DFT results

compound  symmetry  system  method  remark  result  observed
tetragonal Li6NBr3  No. 87  uniaxially strained by -1.5% along [100]  CHGNet 0.3.0 (machine-learned potential)  -  volume per atom 18.0 A^3/atom  unstrained Li6NBr3 (Fm-3m): volume 17.59 Å³/atom (diffraction)
SnGe  Imm2  -1% uniaxial strain along [010]  GFN1-xTB (tight binding)  -  volume per atom 28.3 A^3/atom  -
MoP  P-6m2  -  r²SCAN  -  DOS within ~0.2 eV of E_F 0.359 states/eV per atom; Fermi velocity averaged over the Fermi surface 6.635 10⁵ m/s  -
tetragonal LaAlGe  No. 109  -  PET-OMat-S (machine-learned potential)  -  formation energy per atom -0.71 eV atom⁻¹  -
Cr3Os5B2  P4/mbm  -  PBE  -  magnetization M 0.41 Bohr magnetons per atom  -
zinc-blende SiGe  F-43m  -  PBE  -  bulk modulus B_0 74 GPa  -
α-cristobalite SiO2  -  +2% (100) biaxial strain, out-of-plane dimension fixed  PBEsol  -  static k value 3.9  unstrained SiO2 (cristobalite, P41212): static permittivity 3.81 (ceramic, microwave frequency)
BaSrHf2O6  P4/mmm  -  CHGNet 0.3.0 (machine-learned potential)  -  bulk modulus B_0 157 GPa  -
orthorhombic HYO2  No. 62  -  rSCAN  -  volume per atom 11.9 A^3/atom  -
monoclinic Ga4Al3N4P3  No. 8  -  PBEsol  -  a-axis length 11.35 Å; unit cell dimension b 3.445 Å; c-axis lattice parameter 10.31 Å; crystallographic density D_x 4.207 g/cc; avg. NN distance r_NN 2.016 Å; interaxial angle β in the conventional cell 95.00 °  -
Cd2SSe  Cm  -  r²SCAN  -  a-axis length 15.69 Å; unit cell dimension b 4.255 Å; c-axis lattice parameter 7.367 Å; crystallographic density D_x 5.136 g/cc; avg. NN distance r_NN 2.579 Å; interaxial angle β in the conventional cell 118.0 °  -
orthorhombic Na2ZnSi2O6  No. 43  uniaxially strained by +1.5% along [010]  PBE  -  maximum first-shell bond length around zinc 1.990 Å; avg. transverse strain ε_T -0.502 %  -
tetragonal Tl5Cl4I  No. 123  -  PET-OMAD-S (machine-learned potential)  without LO-TO splitting  maximum zone-center phonon frequency (no LO-TO splitting) 170 cm⁻¹  -
tetragonal MoNi  No. 123  -  PBEsol  -  θ_D from the mean sound velocity 453.6 K  -
alpha-Ti  -  biaxial ε_∥ = -1%, (0001) plane  PBE  -  a-axis length 2.904 Å; c-axis lattice parameter 4.680 Å; crystallographic density D_x 4.650 g/cc; avg. NN distance r_NN 2.879 Å; minimum first-shell distance around Ti 2.879 Å; maximum first-shell bond length around titanium 2.904 Å  unstrained Ti (hcp, P63/mmc): density 4.506 g/cm³ (298 K); unstrained Ti (α, P63/mmc): a = 2.95 Å (298 K)
cubic Li2AgAl  No. 216  -  PET-MAD-S 1.6 (machine-learned potential)  -  volume per atom 15.5 A^3/atom  volume 16.00 Å³/atom (diffraction)
Mo3CrS4Se4  P3m1  +1.6% uniaxial strain along [11-20]  GFN1-xTB (tight binding)  doubtful: it relaxed to a cell whose proportions differ from the given one's by over 8%  strain energy per atom 1.537 meV per atom; axial stress under uniaxial loading (tensile positive) 1.721 GPa  -
rhombohedral CoNi3Si4  No. 146  biaxial ε_∥ = -1%, (0001) plane  PBE  -  a-axis length 6.297 Å; c-axis lattice parameter 7.801 Å; crystallographic density D_x 6.459 g/cc; avg. NN distance r_NN 2.345 Å; minimum first-shell distance around Co 2.335 Å; maximum first-shell bond length around cobalt 2.423 Å  -
Co3NiSi8  Pm-3m  +0.8% uniaxial strain along [001]  PET-MAD-S 1.6 (machine-learned potential)  -  strain energy per atom 0.293 meV per atom; axial stress under uniaxial loading (tensile positive) 1.001 GPa  -
monoclinic Ga4P3As  No. 8  -  PW91  doubtful: it includes the strain energy of another functional's geometry  formation energy per atom -0.40 eV atom⁻¹  -
Ge5HfN8  Pm  -  PBE  -  formation energy per atom -0.19 eV atom⁻¹  -
WMoO6  -  freestanding sheet  PBE  doubtful  E_vac − E_CBM 7.49 eV  -
GeBi4Te7  P-3m1  -1.5% biaxial strain in the (0001) plane  LDA  -  volume per atom 31.1 A^3/atom  -
Au4In7Bi  Amm2  +2.4% biaxial strain in the (100) plane  RPBE  doubtful  strain energy per atom 6.067 meV per atom  -